CsMgF3 (space group Pm-3m) by DFT-HSE06 -> V/N 14.9 Å3/atom
MnGeO<sub>3</sub> (space group C2/m, monoclinic) by r²SCAN+U -> V/N 11.1 Å3/atom; vs experiment: MnGeO3 (Pbca): volume 12.20 Å³/atom (diffraction)
Zr3CdAl3 (space group P-6m2) by DFT-r2SCAN -> V/N 19.5 Å3/atom
6H-perovskite Ba<sub>3</sub>YRu<sub>2</sub>O<sub>9</sub> by DFT-r2SCAN -> V/N 14.6 Å3/atom
Li3AuC4 (space group C2/m) by DFT-r2SCAN -> V/N 14.0 Å3/atom
NaFeN (space group P4/nmm) by r²SCAN+rVV10 -> V/N 15.9 Å3/atom
Ru3O5F (space group Pmn21) by DFT-PBE -> V/N 10.9 Å3/atom
SrCaIrH<sub>5</sub> (space group P4/nmm, tetragonal) by DFT-r2SCAN -> V/N 12.8 Å3/atom
Tl<sub>2</sub>Hf<sub>3</sub>Se<sub>4</sub>Br<sub>6</sub> (space group R-3, rhombohedral) by r²SCAN+rVV10 -> V/N 29.3 Å3/atom
Cs<sub>2</sub>TiVF<sub>6</sub> (space group P-3m1, trigonal) by r²SCAN+U -> V/N 19.0 Å3/atom
Rb<sub>3</sub>Na<sub>2</sub>Os<sub>2</sub>O<sub>11</sub> (space group P1, triclinic) by DFT-r2SCAN -> V/N 17.3 Å3/atom
Li<sub>2</sub>ZnO<sub>2</sub> (space group P2/m, monoclinic) by r²SCANh -> V/N 9.4 Å3/atom
hexagonal Gd<sub>2</sub>O<sub>2</sub>S by DFT-r2SCAN -> V/N 17.2 Å3/atom; vs experiment: volume 17.15 Å³/atom (293 K, diffraction)
TiTc<sub>2</sub>Al (space group Fm-3m, cubic) by DFT-r2SCAN -> V/N 14.3 Å3/atom
ZrV<sub>2</sub>Sn (space group Fm-3m, cubic) by DFT-r2SCAN -> V/N 18.1 Å3/atom
KYZnO<sub>3</sub> (space group P6<sub>3</sub>mc, hexagonal) by DFT-HSE06 -> V/N 14.7 Å3/atom
Na<sub>7</sub>Li (space group P-6m2, hexagonal) by DFT-r2SCAN -> V/N 35.6 Å3/atom
LiPtAu2O4 (space group C2/m) by DFT-r2SCAN -> V/N 12.1 Å3/atom
Tl<sub>3</sub>TaS<sub>4</sub> (space group R3c, rhombohedral) by DFT-PBE -> V/N 36.5 Å3/atom; vs experiment: Tl3TaS4 (I-43m): volume 28.20 Å³/atom (diffraction)
La3BiO4Cl4 (space group Amm2) by r²SCAN+rVV10 -> V/N 19.2 Å3/atom
Gd<sub>2</sub>MgAu<sub>3</sub> (space group P-3m1, trigonal) by DFT-PBE -> V/N 22.6 Å3/atom
Sr4Fe2Ga2O11 (space group Cmmm) by r²SCAN+U -> V/N 12.0 Å3/atom
tetragonal perovskite SrSnO<sub>3</sub> by r²SCANh -> V/N 13.1 Å3/atom; vs experiment: SrSnO3 (Pnma): volume 13.07 Å³/atom (diffraction)
Ag<sub>2</sub>MoCl<sub>6</sub> (space group R-3, rhombohedral) by r²SCAN+U+rVV10 -> V/N 22.9 Å3/atom
CoBe<sub>4</sub>C (space group Cmcm, orthorhombic) by DFT-r2SCAN -> V/N 7.6 Å3/atom
RbCu<sub>3</sub>O<sub>2</sub> (space group C2/c, monoclinic) by DFT-r2SCAN -> V/N 20.5 Å3/atom
LiTlO<sub>2</sub> (space group I4<sub>1</sub>/amd, tetragonal) by r²SCAN+rVV10 -> V/N 11.8 Å3/atom
Co3O2F4 (space group C2/m) by DFT-r2SCAN -> V/N 10.6 Å3/atom
Mn<sub>4</sub>FeRh (space group Cmmm, orthorhombic) by DFT-r2SCAN -> V/N 13.6 Å3/atom
Zr<sub>5</sub>VSb<sub>3</sub> (space group P6<sub>3</sub>/mcm, hexagonal) by DFT-PBE -> V/N 21.2 Å3/atom
CoRhCl<sub>6</sub> (space group R3, rhombohedral) by r²SCAN+U -> V/N 23.0 Å3/atom
orthorhombic Ni<sub>3</sub>Sn<sub>2</sub> by DFT-r2SCAN -> V/N 14.8 Å3/atom